| crystal | symmetry | case | theory | remark | result | experiment |
|---|---|---|---|---|---|---|
| thortveitite-type Sc2Si2O7 | - | (110)-oriented surface, 10.3 Å film | PBE | - | mean distance to the nearest neighbour 1.721 Å; distance between the film's outermost nuclei 9.325 Å; shortest distance between two atoms 1.622 Å | - |
| antifluorite Mg2Ge | Fm-3m | (111) surface, 7.4 Å film | PBE | - | electron affinity 2.71 eV | - |
| L12 HfRh3 | - | (111)-oriented surface, 4.5 Å film | AM05 | doubtful: it includes the strain energy of another functional's geometry | surface energy 2.47 J/m² | - |
| delta-CsPbI3 | Pnma | (010)-oriented surface, 4.8 Å film | PBEsol | - | ionization potential 6.01 eV | CsPbI3 (orthorhombic perovskite, Pnma): ionisation energy 6.25 eV (film, UPS with fitted band onset) |
| rhombohedral Li2BiNbO6 | R-3 | - | vdW-DF-cx | doubtful: it includes the strain energy of another functional's geometry | energy of formation -1.92 eV per atom | - |
| hexagonal ordered Sn0.5Ge0.5 | P63/mmc | (11-20)-oriented surface, 4.1 Å film | r2SCAN | - | work function 4.74 eV | - |
| ordered Ga0.25Al0.75 | - | slab cut parallel to the (100) plane, about 13 Å thick ({211} on the underlying cubic axes), with Si for the outermost Ga | PBE | - | work function 4.40 eV | - |
| monoclinic ordered Hf0.75Zr0.25S2 | P2/m | 2D form, 2 layers | PET-OMat-S+D3(BJ) (machine-learned potential) | - | cleavage energy 0.43 J/m² | - |
| trigonal ZnSiP2 | P3m1 | - | PBEsol | - | lattice constant a 3.746 Å; lattice constant c 6.214 Å | - |
| cubic SrB6 | Pm-3m | neutral vacancy on the B sublattice, 56-atom cell | r2SCAN+rVV10 | doubtful: the moment doesn't fit the electron count, so bands are partly filled on this k-mesh | calculated gap between filled and empty levels 0.000 eV | - |
| orthorhombic TaWGeSi3 | Amm2 | (010)-oriented surface, 4.6 Å film | PBE | doubtful: it includes the strain energy of another functional's geometry | surface energy 1.91 J/m² | - |
| Al | - | slab cut parallel to the (111) plane, about 12 Å thick | LDA | - | work function 4.19 eV | - |
| tetragonal NaMnSb | P4/nmm | (100)-oriented surface, 4.3 Å film | PBEsol | not the ground state | density of states within about 0.2 eV of the Fermi level 0.637 states/eV per atom; spin polarisation near the Fermi level 12.55 %; largest spin moment on one atom 3.462 μB | - |
| bulk Janus 3R-MoSSe | - | 2D form, 1 layer | PBE+D3(BJ) | doubtful | ionization potential 6.01 eV | - |
| tetragonal CaCo2As2 | I4/mmm | neutral vacancy on the Co sublattice, 25-atom cell, from the pure elements | MACE-MPA-0 (machine-learned potential) | - | defect formation energy 0.22 eV | - |
| monoclinic ordered Ga0.5Al0.5As | Cm | (010)-oriented surface, 6.0 Å film | MS2 | - | calculated band gap 0.41 eV | - |